{"formula": "TiSi2C3", "sg": "#160", "xc": "hybrid DFT (HSE06)", "volume [Å³ per atom]": 10.4}
{"formula": "Ge2S3", "sg": "#194", "xc": "vdW-DF-cx", "volume [Å³ per atom]": 19.3}
{"formula": "AlWO4", "sg": "#31", "measured": "AlWO4 (C2/m): volume = 9.78 Å³/atom (diffraction)", "xc": "r²SCAN+U", "volume [Å³ per atom]": 10.9}
{"formula": "NaCu3TiSe4", "sg": "P-43m", "xc": "hybrid DFT (HSE06)", "volume [Å³ per atom]": 22.9}